First-principles data

compound; symmetry; case; method; remark; result; measured
Hg2Mg2Se3Te; P-4m2; -; GGA-PBEsol; -; "shear modulus (Hill average) 14.11 GPa; Young's modulus (Hill average) 38.41 GPa; elastic constant C11 72.58 GPa; elastic constant C12 30.51 GPa; elastic constant C13 40.55 GPa"; -
LiIn2SbS2; I-4m2; on the lattice of LiIn2AsS2; vdW-DF-cx; -; density of states within about 0.2 eV of the Fermi level 0.099 states/eV per atom; -
Cd3ZnSeTe3; R3m; -1.5% biaxial strain in the (10-10) plane; HSE06; -; lowest optical phonon at the zone centre (negative if imaginary) 24.68 cm⁻¹; -
CdHg3Te4; Amm2; +1.8% shear strain between [001] and [100]; r²SCAN+D3(BJ); -; calculated band gap 0.00 eV; -
SrFeMnSi2; I-4m2; -; GGA-PBEsol; -; "density 5.122 g/cm³; mean distance to the nearest neighbour 2.478 Å; mean distance from Mn to its 4 nearest neighbours 2.313 Å"; -
PtVTe3S; P3m1; -; rVV10; -; volume 25.1 Å³ per atom; -
LaLiSTe; R-3m; -0.75% biaxial strain in the (10-10) plane; SevenNet-0 (machine-learned potential); -; volume 27.5 Å³ per atom; -
Ti3MoGa2; P4/mmm; -; r²SCAN; doubtful; Drude plasma energy (along c) 1.574 eV; -
NaZnCdGaO4; I-4; -; r²SCAN+rVV10; doubtful: it relaxed to a cell whose proportions differ from the given one's by over 8%; mean electron mass 0.24 electron masses; -
Hf2ZrS3Se3; P3m1; at 2 GPa; optPBE-vdW; -; volume 23.3 Å³ per atom; -
La2Al3C; Imm2; -; GGA-PBEsol; -; lowest optical phonon at the zone centre (negative if imaginary) -104.7 cm⁻¹; -
MnP-type platinum monogermanide; -; -1.5% biaxial strain in the (001) plane; GGA-PBEsol; -; volume 16.0 Å³ per atom; unstrained PtGe (Pnma): volume 16.08 Å³/atom (diffraction)
ordered Sn0.25Ge1.75C; P3m1; +0.5% uniaxial strain along [11-20]; GFN1-xTB (tight binding); -; volume 16.5 Å³ per atom; -
In4Au4BiSb3; P-43m; -; GGA-PBEsol; -; lowest optical phonon at the zone centre (negative if imaginary) 35.33 cm⁻¹; -
Ti2Pt; I4/mmm; -; GGA-PBEsol; -; bulk modulus 177 GPa; -
CuPd2Sn; Fm-3m; -; r²SCAN-L; -; energy of formation -0.35 eV per atom; -
CuAlTe2; I-42d; -; MACE-MPA-0+D3(BJ) (machine-learned potential); without LO-TO splitting; top optical phonon 310 cm⁻¹; -
TaNbWCu3; Pm; -; GGA-PBEsol; -; "longitudinal speed of sound in a polycrystal 4.819 km/s; transverse speed of sound in a polycrystal 2.254 km/s; elastic Debye temperature 312.2 K"; -
Pb3HgSe3Te; R3m; -; LDA; doubtful: it includes the strain energy of another functional's geometry; energy of formation -0.35 eV per atom; -
Ta2V2Si4SbP3; I4mm; -; BEEF-vdW; -; energy of formation -0.38 eV per atom; -
In3NPAs; P3m1; at 4 GPa; r²SCAN; -; density of states within about 0.2 eV of the Fermi level 0.095 states/eV per atom; -
Hf2TiSiC4; P3m1; -; PET-MAD-S 1.6 (machine-learned potential); -; "lowest optical phonon at the zone centre (negative if imaginary) 61.24 cm⁻¹; mean lattice thermal conductivity at 300 K 35.45 W/(m K); lattice thermal conductivity across the c axis at 300 K 46.76 W/(m K); lattice thermal conductivity along the c axis at 300 K 12.82 W/(m K); mean lattice thermal conductivity at 300 K with a single isotope of each element 36.81 W/(m K)"; -
Cd6TeS5; Cm; -; HSE06+D3(BJ); -; bulk modulus 33 GPa; -
yttrium oxysulfide (Y2O2S); P63/mmc; -; PET-OMat-S+D3(BJ) (machine-learned potential); -; "mean lattice thermal conductivity at 300 K 13.81 W/(m K); lattice thermal conductivity across the c axis at 300 K 15.74 W/(m K); lattice thermal conductivity along the c axis at 300 K 9.969 W/(m K); mean lattice thermal conductivity at 300 K with a single isotope of each element 13.87 W/(m K)"; -
AgAlSeTe; I212121; -; LDA; doubtful: it includes the strain energy of another functional's geometry; energy of formation -0.40 eV per atom; -
CoPt8; I4/mmm; -0.75% biaxial strain in the (001) plane; SevenNet-0 (machine-learned potential); -; lowest optical phonon at the zone centre (negative if imaginary) 47.40 cm⁻¹; -
PbHgSe2; P3m1; -; SOGGA11; -; volume 37.7 Å³ per atom; -
K4AuCl3; Pm-3m; -; MACE-MPA-0 (machine-learned potential); -; bulk modulus 18 GPa; -
VTiWSi6; P2; -; r²SCAN; -; "electron-phonon coupling constant λ 0.400; electrons' mean free path at 300 K 6.476 nm"; -
TaTiGe2Si2; C2; -; PET-OMAD-S (machine-learned potential); -; lowest optical phonon at the zone centre (negative if imaginary) 132.1 cm⁻¹; -
D022 ZrAl3; I4/mmm; -; GGA-PBEsol; -; calculated band gap 0.00 eV; ZrAl3 (tetragonal, I4/mmm): band gap 0 eV (a metal, no gap)
platinum(II) sulfide (PtS); R3m; -; GGA-PBEsol; -; volume 16.6 Å³ per atom; PtS (P42/mmc): volume 18.36 Å³/atom (diffraction)